| Crystal | Symmetry | System | measured | Theory | Remark | Result |
|---|---|---|---|---|---|---|
| CaCuAs | P4/nmm | - | - | rMS-RPBEl | - | density of states within about 0.2 eV of the Fermi level 0.073 states/eV per atom; energy relative to the P63/mmc structure 80.64 meV/atom |
| D03-ordered triiron aluminide | - | -2% biaxial strain in the (111) plane | unstrained Fe3Al (Fm-3m): ordered moment = 1.5 μB (for Fe) | PBEsol+SOC | - | density of states within about 0.2 eV of the Fermi level 0.937 states/eV per atom; largest spin moment on one atom 2.234 μB; largest orbital moment on one atom, in size 0.051 μB |
| AlB2-type chromium diboride | P6/mmm, no. 191 | - | ordered moment = 0.5 μB (hexagonal C32 (AlB2-type), single crystal, for Cr, neutron scattering) | OFR2 | - | density of states within about 0.2 eV of the Fermi level 0.601 states/eV per atom; mean Fermi velocity 3.099 10⁵ m/s; spin polarisation near the Fermi level 54.19 %; largest spin moment on one atom 1.788 μB |
| Zr₂FeAu | Pmc2₁, no. 26 | - | - | r2SCAN meta-GGA | - | density of states within about 0.2 eV of the Fermi level 0.879 states/eV per atom |
| Co4Pd3Ni2 | C2/m | - | - | HSE06 hybrid DFT | - | density of states within about 0.2 eV of the Fermi level 0.298 states/eV per atom; spin polarisation near the Fermi level -32.52 %; largest spin moment on one atom 2.325 μB |
| Pd₃S | Cmcm, no. 63 | -1.5% uniaxial strain along [100] | - | r²SCAN+SOC | - | density of states within about 0.2 eV of the Fermi level 0.339 states/eV per atom |
| Zr₅Cu₃ | P4/mmm, no. 123 | +1.5% biaxial strain in the (001) plane | - | LAK | - | density of states within about 0.2 eV of the Fermi level 0.884 states/eV per atom |
| TiPtSi₂ | Pmmm, no. 47 | - | - | WC | - | density of states within about 0.2 eV of the Fermi level 0.545 states/eV per atom; mean Fermi velocity 4.470 10⁵ m/s |
| Ge₃Sn₅ | Fmm2, no. 42 | - | - | r2SCAN meta-GGA | - | density of states within about 0.2 eV of the Fermi level 0.050 states/eV per atom |
| Ni2SnSb | P-6m2 | - | - | vdW-DF2 | - | density of states within about 0.2 eV of the Fermi level 0.685 states/eV per atom; mean Fermi velocity 5.141 10⁵ m/s |
| NbW₂Se₂Te₄ | P3m1, no. 156 | - | - | DFT-LDA | - | density of states within about 0.2 eV of the Fermi level 0.486 states/eV per atom |
| Mg₂HfZrSb₄ | P2/m, no. 10 | - | - | r2SCAN meta-GGA | - | density of states within about 0.2 eV of the Fermi level 0.232 states/eV per atom |
| TaMnAl₂ | P4/mmm, no. 123 | - | - | DFT (PBEsol) | - | density of states within about 0.2 eV of the Fermi level 0.527 states/eV per atom; spin polarisation near the Fermi level -31.61 %; shear modulus (Hill average) 80.14 GPa; Young's modulus (Hill average) 205.0 GPa; elastic constant C11 325.0 GPa; elastic constant C12 65.15 GPa |
| Fe₃Al₃Si | R-3m, no. 166 | - | - | PBEsol+SOC | - | density of states within about 0.2 eV of the Fermi level 0.786 states/eV per atom |
| Hf3Mn4Al | R-3m | - | - | PBEsol+SOC | - | density of states within about 0.2 eV of the Fermi level 0.987 states/eV per atom; largest spin moment on one atom 1.994 μB; largest orbital moment on one atom, in size 0.016 μB |
| Fe₃Ni₇ | C2/m, no. 12 | +3% biaxial strain in the (001) plane | - | r2SCAN meta-GGA | - | density of states within about 0.2 eV of the Fermi level 0.573 states/eV per atom; spin polarisation near the Fermi level -52.55 %; largest spin moment on one atom 3.237 μB; energy relative to the unstrained cell 20.39 meV/atom; mean in-plane stress, positive in tension 9.593 GPa |
| CaNi₂Ga | P6₃/mmc, no. 194 | - | - | DFT (PBEsol) | - | density of states within about 0.2 eV of the Fermi level 0.619 states/eV per atom; shear modulus (Hill average) 34.64 GPa; Young's modulus (Hill average) 89.58 GPa; elastic constant C11 182.2 GPa; elastic constant C12 80.01 GPa; elastic constant C13 22.07 GPa |
| BaPd2Ga | R-3m | -0.5% biaxial strain in the (0001) plane | - | r2SCAN meta-GGA | - | density of states within about 0.2 eV of the Fermi level 0.455 states/eV per atom; mean Fermi velocity 5.391 10⁵ m/s; energy relative to the unstrained cell 0.654 meV/atom; mean in-plane stress, positive in tension -0.687 GPa |
| TaNbIr₆ | P-6m2, no. 187 | +4.5% biaxial strain in the (0001) plane, other dimensions held | - | vdW-DF-C09 | - | density of states within about 0.2 eV of the Fermi level 0.455 states/eV per atom |
| FeCoPt | P6₃/mmc, no. 194 | at 6 GPa | - | AM05 | - | density of states within about 0.2 eV of the Fermi level 0.536 states/eV per atom; spin polarisation near the Fermi level -47.92 %; largest spin moment on one atom 2.789 μB |
| HfNi₂Si₂ | I4/mmm, no. 139 | -0.5% uniaxial strain along [110] | - | TPSS | - | density of states within about 0.2 eV of the Fermi level 0.521 states/eV per atom |
| Zr₂AuAl₃ | R-3m, no. 166 | - | - | HSE12 | - | density of states within about 0.2 eV of the Fermi level 0.365 states/eV per atom |
| ZnSbAs | P3m1, no. 156 | -1.5% biaxial strain in the (0001) plane | - | HSE06 hybrid DFT | - | density of states within about 0.2 eV of the Fermi level 0.301 states/eV per atom; mean Fermi velocity 10.30 10⁵ m/s |
| Ta₂MoOs | Fm-3m, no. 225 | - | - | HSE06 hybrid DFT | - | density of states within about 0.2 eV of the Fermi level 0.171 states/eV per atom; mean Fermi velocity 4.388 10⁵ m/s |
| Mn3AlB4 | Pmmm | - | - | DFT-LDA | - | density of states within about 0.2 eV of the Fermi level 0.481 states/eV per atom; spin polarisation near the Fermi level 15.54 %; largest spin moment on one atom 1.470 μB; magnetocrystalline anisotropy (positive for an easy axis) 0.018 meV/atom; magnetocrystalline anisotropy per volume (positive for an easy axis) 0.350 MJ/m³; orbital moment of the most magnetic element -0.002 μB |
| MnFePtNi₅ | Amm2, no. 38 | - | - | DFT-LDA | - | density of states within about 0.2 eV of the Fermi level 0.811 states/eV per atom; spin polarisation near the Fermi level -22.74 %; largest spin moment on one atom 3.231 μB |
| YRu₂Cd₃ | P6/mmm, no. 191 | at 5 GPa | - | HSE06 hybrid DFT | - | density of states within about 0.2 eV of the Fermi level 0.750 states/eV per atom |
| CoNi₂Ge₄ | R-3m, no. 166 | - | - | DFT (PBEsol) | - | density of states within about 0.2 eV of the Fermi level 0.417 states/eV per atom |
| SrAg₂Pb₂ | P4/nmm, no. 129 | - | - | HSEsol | doubtful | density of states within about 0.2 eV of the Fermi level 0.465 states/eV per atom |
| nickel diselenide | P-3m1, no. 164 | - | - | rVV10 | - | density of states within about 0.2 eV of the Fermi level 0.511 states/eV per atom; mean Fermi velocity 4.538 10⁵ m/s; energy relative to the pyrite structure -47.26 meV/atom |
| TaWCo3Al3 | Pmm2 | - | - | rVV10 | - | density of states within about 0.2 eV of the Fermi level 0.851 states/eV per atom; spin polarisation near the Fermi level -18.92 %; largest spin moment on one atom 1.136 μB |
| Mn₄AgC₂As | P-6m2, no. 187 | - | - | HSE06 hybrid DFT | doubtful | density of states within about 0.2 eV of the Fermi level 0.348 states/eV per atom |